Simulation summary

crystal & symmetry & system & functional & remark & result & observed \\
\hline
Te & No. 19 & (010) face, t$_{film}$ = 8.5 Å & PBEsol & - & mean distance to the nearest neighbour 2.787 Å; distance between the film's outermost nuclei 7.011 Å; shortest distance between two atoms 2.765 Å & - \\
A15 V$_3$Sn & - & - & HSE06 & - & calculated band gap 0.0 eV & band gap 0 eV (a metal, no gap) \\
Ca$_2$MgNi$_2$ & No. 71 & (100) face, t$_{film}$ = 10.3 Å & HSE06 & doubtful: it includes the strain energy of another functional's geometry & surface energy 0.9 J/m² & - \\
In$_4$PAsSb$_2$ & No. 38 & - & WC & - & energy of formation -0.1 eV per atom & - \\
G-phase MnAl$_{12}$ & - & Ag at the Mn position, 1 out of 4 & r2SCAN & doubtful & substitution energy 2.0 eV & - \\
Sc$_2$Ir & No. 227 & Hf at the Sc position (6-fold site), 1 out of 16 & TPSS & doubtful: it includes the strain energy of another functional's geometry & substitution energy -0.2 eV & - \\
LaMgPd4Sc2 & R-3m & (11-20) face, slab thickness = 4.6 Å & r2SCAN & - & mean distance to the nearest neighbour 2.619 Å; distance between the film's outermost nuclei 3.289 Å; shortest distance between two atoms 2.525 Å & - \\
A15 V3Ir & Pm-3n & - & r2SCAN & - & density of states within about 0.4 eV of the Fermi level 0.735 states/eV per atom & - \\
ZrRuPdGa & No. 119 & - & r2SCAN & - & lattice constant a 4.240 Å; lattice constant c 7.041 Å; density 9.667 g/cm³; mean distance to the nearest neighbour 2.755 Å; shortest distance between two atoms 2.755 Å & - \\
RuPt$_2$Au & No. 166 & (11$\bar{2}$0) face, t$_{film}$ = 6.9 Å & SOGGA & - & work function 5.0 eV & - \\
In$_2$S$_3$ & No. 167 & Y at the In position, 25% Y substitution & HSE06 & - & calculated widest gap near the Fermi level 2.115 eV; calculated gap between filled and empty levels 2.115 eV & undoped In2S3 (I41/amd): band gap 2.12 eV (powder, optical characterisation) \\
FeCoPd$_4$Ni$_5$ & No. 8 & - & HSE06 & doubtful: the cells may be in different spin or electronic states, so their differences needn't come from the stated change & volume 13 Å³ per atom & - \\
Ti$_3$Ni$_4$Ge$_2$Sn$_2$ & No. 71 & - & PBEsol & - & energy of formation -0.4 eV per atom & - \\
CdHgZn$_3$Te$_5$ & No. 160 & (11$\bar{2}$0) face, t$_{film}$ = 6.6 Å & r2SCAN & - & surface energy 0.3 J/m² & - \\
C$_{14}$N$_2$H$_6$SeS & No. 1 & - & HSE06+D3(BJ) & doubtful: it includes the strain energy of another functional's geometry & energy of mixing from C7NH3S and C7NH3Se in the P1 structure 0.363 meV/atom & - \\
Ag$_3$PSe$_4$ & No. 31 & Sb at the Se position (site 1 of 3), 1 out of 16 & vdW-DF-cx & doubtful: it includes the strain energy of another functional's geometry & substitution energy 0.9 eV & - \\
In$_3$GaNAs$_3$ & No. 8 & - & PBEsol & - & transverse speed of sound in a polycrystal 2.213 km/s; elastic Debye temperature 258.6 K & - \\
LaH2I & P-3m1 & - & rVV10 & - & calculated band gap 2.2 eV & - \\
Li$_7$TaO$_6$ & No. 146 & S at the O position (6-fold site), 1 out of 24 & r2SCAN+D3(BJ) & - & substitution energy 3.3 eV & - \\
Y$_4$Ni$_2$AlGa & No. 123 & - & PBEsol+DMFT & - & largest lasting moment of a d shell in the paramagnet 0.113 μB; largest instantaneous moment of a d shell 1.025 μB; mass enhancement of the quasiparticles 1.154 & - \\
Sc$_2$Pd$_2$Sn & No. 166 & neutral antisite Sc on the Pd sublattice, cell size N$_{atoms}$ = 35 & HSE12s & - & density of states within about 0.4 eV of the Fermi level 0.382 states/eV per atom & - \\
NbNi2 & P63/mmc & neutral Nb-on-Ni antisite (site 1 of 2), 36-atom cell & SG4 & - & density of states within about 0.4 eV of the Fermi level 1.268 states/eV per atom & - \\
BaMgAu2Al2 & P-3m1 & - & PET-MAD-S 1.6 (machine-learned potential) & - & bulk modulus 66 GPa & - \\
MgZn2P2 & P-3m1 & (11-20) surface, 7.8 Å film & TASK & - & electron affinity 2.6 eV & - \\